Simulation summary

Within DFT (PBEsol), ordered Sn0.25Si0.75O2 in Immm ((010)-plane biaxial strain: -1.5%) is found to have a volume of 8.7 Å^3/atom.

Experiment gives Cd (P63/mmc) a volume of 21.59 Å³/atom (diffraction). Cd in Fm-3m was studied in PET-OMat-S (machine-learned potential), where its volume equals 22.7 Å^3/atom.

C1 Li4 O6 Zr1 in C2 (at 16 gigapascals) was studied in r2SCAN+SOC, where its volume equals 9.0 Å^3/atom.

La1 Ni2 Sn2 in I4/mmm was studied in rVV10, where its volume equals 21.7 Å^3/atom.

Cu1 O1 Sc1 Se1 in Pmm2 was studied in MACE-MPA-0 (machine-learned potential), where its volume equals 16.2 Å^3/atom.

Cd1 Na1 O2 in P4/mmm was studied in DFT (PBEsol), where its volume equals 12.1 Å^3/atom.

Within DFT (PBE), Al2 As3 Cr6 Ga1 Mg1 in P-6m2 ((0001)-plane biaxial strain: -0.5%) is found to have a volume of 14.0 Å^3/atom.

TiV in I41/amd was studied in MACE-MPA-0 (machine-learned potential), where its volume equals 14.9 Å^3/atom.

Within PET-MAD-S 1.6 (machine-learned potential), ordered MgS0.5Se0.5 in Pmn21 is found to have a volume of 24.5 Å^3/atom.

Cu2 O4 Pt1 in I41/a was studied in PET-MAD-S 1.6 (machine-learned potential), where its volume equals 10.7 Å^3/atom.

Within DFT (PBE), As1 Cl1 Cu2 in P3m1 is found to have a volume of 19.3 Å^3/atom.

Within DFT-LDA, Mo3Ni3Ge2Si in P-6 is found to have a volume of 12.8 Å^3/atom.